With GGA-PBEsol, we obtain for K2TaNbO6 [No. 123] an enthalpy of formation of -2.70 eV atom⁻¹. With LDA, we obtain for MoSSe [No. 187] (+1% uniaxial strain along [0001], other dimensions held) an elastic strain energy of 0.214 meV atom⁻¹ and a σ_uniaxial (tensile > 0) of 0.481 GPa. Calculations on LaTaN2O [No. 69] (+2% uniaxial strain along [010]) with HSE06@PBE yield a computed band gap E_g of 1.75 eV. When unstrained LaTaN2O (alloy, C2/m) is measured, the band gap is 1.9 eV (optical measurement). Calculations on Cd2SeTe [No. 115] with GGA-PBEsol yield a bulk modulus of 47 GPa. With HSE06, we obtain for MnSnCl6 [No. 146] (+2% biaxial strain in the (0001) plane) a computed band gap E_g of 3.17 eV. Calculations on Heusler FeCo2Ge with GGA-PBE yield a magnetic moment of 1.37 μB/atom. As measured, FeCo2Ge (Fm-3m) has a saturation moment per atom of 1.43 μB (L2_1). Calculations on CsCl-type AlPd with GGA-PBE yield a bulk modulus of 156 GPa. Calculations on MgO [Fm-3m] (at 3 GPa) with r²SCAN yield a unit-cell edge length a of 4.172 Å, a mass density of 3.687 g cm⁻³, an avg. NN distance r_NN of 2.086 Å, a shortest O–neighbor distance in the first coordination shell of 2.086 Å, a maximum first-shell O–neighbour separation r_max of 2.086 Å and a change in cell volume of -1.636 %. When MgO (Fm-3m) at ambient pressure is measured, a = 4.212 Å (diffraction) and the density is 3.58 g/cm³ (Irtran 5). With GGA-PBEsol, we obtain for Ti3NbB4 [No. 6] (-1.2% biaxial strain in the (010) plane) a mean density of states in a window of roughly ±0.2 eV centred on E_F of 0.459 states/eV per atom. Calculations on HfWB2 [No. 38] with LDA yield a mass density of 14.46 g cm⁻³, an avg. NN distance r_NN of 2.103 Å, a unit-cell edge length a of 3.126 Å, a cell parameter along the b axis of 3.235 Å, a cell parameter along the c axis of 8.724 Å and an average of the 7 shortest interatomic distances from the Hf site of 2.436 Å. Calculations on CuAuO2 [No. 166] with GGA-PBE yield a mean density of states in a window of roughly ±0.2 eV centred on E_F of 0.498 states/eV per atom and a Fermi velocity averaged over the Fermi surface of 3.219 10⁵ m/s. Calculations on InGa2AlSe6 [No. 146] with GGA-PBEsol yield a unit-cell edge length a of 6.573 Å, a cell parameter along the c axis of 17.68 Å, a mass density of 5.685 g cm⁻³, an avg. NN distance r_NN of 2.550 Å, a shortest Ga–neighbor distance in the first coordination shell of 2.543 Å and a maximum first-shell Ga–neighbour separation r_max of 2.674 Å. Calculations on InGaAl2N4 [No. 8] (+3% uniaxial strain along [001]) with GGA-PBE yield a computed band gap E_g of 1.39 eV. Calculations on AgInPCl [No. 156] (+1.5% biaxial strain in the (10-10) plane) with GGA-PBE (remark: without LO-TO splitting) yield a highest-frequency Γ mode without LO–TO splitting of 313 1/cm. Calculations on Mo4SSe7 [No. 6] (+2% uniaxial strain along [100]) with r²SCAN+D3(BJ) yield a unit-cell edge length a of 5.801 Å, a cell parameter along the b axis of 3.269 Å, a cell parameter along the c axis of 12.91 Å, a mass density of 6.572 g cm⁻³, an avg. NN distance r_NN of 2.496 Å and a shortest Mo–neighbor distance in the first coordination shell of 2.413 Å. With HSE06@PBE, we obtain for GeSi3O8 [No. 65] (-0.8% biaxial strain in the (001) plane) a computed band gap E_g of 6.04 eV. Calculations on InAlPBi [No. 160] (on the lattice of InAlPSb) with GGA-PBEsol yield an avg. NN distance r_NN of 2.474 Å and an average of the 4 shortest interatomic distances from the Bi site of 2.700 Å. Calculations on Ba2Sr2Sn3Si5 [No. 8] (-2% biaxial strain in the (001) plane) with r²SCAN yield a maximum first-shell Ba–neighbour separation r_max of 3.433 Å and an ε_⊥ (normal to the (001) plane) of 1.260 %. With GGA-PBE, we obtain for a free-standing 2D crystal of Ge2SSe (+1% uniaxial strain in its plane, at right angles to a shortest lattice vector) a computed minimum vertical band gap of 1.179 eV. With GGA-PBEsol, we obtain for CsNa2CuTe2 [No. 99] (remark: without LO-TO splitting) a highest-frequency Γ mode without LO–TO splitting of 218 1/cm. Calculations on MgCd3Zn2O6 [No. 8] (+1.6% biaxial strain in the (001) plane) with SevenNet-l3i5 (machine-learned potential) yield a mean atomic volume of 14.6 Å^3/atom. Calculations on InAl2N3 [No. 36] with HSE06@PBE yield a computed band gap E_g of 3.31 eV. With GGA-PBEsol, we obtain for Zr3Si2O10 [No. 12] a mass density of 4.662 g cm⁻³, an avg. NN distance r_NN of 1.819 Å, a unit-cell edge length a of 15.06 Å, a cell parameter along the b axis of 3.431 Å, a cell parameter along the c axis of 7.701 Å and an interaxial angle β in the conventional cell of 118.7 °. Calculations on Ga4As3Sb [No. 38] with GFN1-xTB (tight binding) yield an arithmetic mean of the Voigt and Reuss shear moduli of 26.30 GPa, an E_VRH of 68.21 GPa, a VRH Poisson's ratio of 0.297, an empirically predicted hardness H_V of 3.972 GPa, an aggregate compressional wave velocity V_P of 4.213 km/s and a polycrystalline transverse sound velocity of 2.266 km/s.